Computed values

We ran GGA-PBE on Co3O4 (space group Fd-3m) (-0.75% uniaxial strain along [001]) (remark: doubtful) and found that its calculated bandgap energy is 0.00 eV.
We ran HSE on scandium orthoniobate (ScNbO4) (space group Cmmm) and found that its calculated bandgap energy is 3.48 eV. Experiment gives ScNbO4 (monoclinic wolframite-type, P2/c) a band gap of 4.8 eV (powder, UV-vis diffuse reflectance).
We ran GW (G₀W₀@PBE) on ordered Cs0.5Rb0.5H (space group P4/mmm) and found that its calculated bandgap energy is 4.24 eV.
When GePdPt3Si3 (space group Pm) (in the unit cell of Pt3NiGeSi3) is calculated with GGA-PBE, the calculated bandgap energy is 0.00 eV.
We ran GGA-PBEsol on gold (Au) (ε_biax = -0.75% in the (001) plane) and found that its calculated bandgap energy is 0.00 eV. Experimentally, unstrained Au (Fm-3m) has a band gap of 0 eV (a metal, no gap).
We ran GGA-PBEsol on ordered Hf0.5Ti0.5O2 (space group I-4m2) (under an applied pressure of 10 GPa) and found that its calculated bandgap energy is 2.23 eV. Measurements on Hf0.5Ti0.5O2 (orthorhombic, Pbcn) find an optical gap of 3.42 eV (film, annealed, indirect allowed transition, XPS Hf:Ti 0.38:0.62, optical absorption).
We ran GGA-PBEsol on ordered Ni2Ge0.5Si0.5 (space group P-6m2) (under an applied pressure of 7.5 GPa) and found that its calculated bandgap energy is 0.00 eV.
When dilithium oxide (Li2O) (space group Pn-3m) is calculated with HSE, the calculated bandgap energy is 4.37 eV. As measured, Li2O (Fm-3m) has a band gap of 8.0 eV.
We ran GGA-PBE on Ge2PbSe3 (space group P-3m1) (remark: doubtful: the gap is so narrow that the bands may be crossed or inverted) and found that its calculated bandgap energy is 0.06 eV.
We ran GGA-PBE on C4CrTaV2 (space group C2/m) and found that its calculated bandgap energy is 0.00 eV.
When Ga2PAs (space group P3m1) (on the lattice of In2PAs) is calculated with r²SCAN, the calculated bandgap energy is 0.00 eV. Experimentally, unstrained Ga2PAs (alloy, F-43m) has a band gap of 2.0 eV (300 K).
We ran HSE06@PBE on ordered Li2Si0.5Ge0.5O3 (space group Cm) (uniaxial strain ε = -1.2% along [001]) and found that its calculated bandgap energy is 6.10 eV.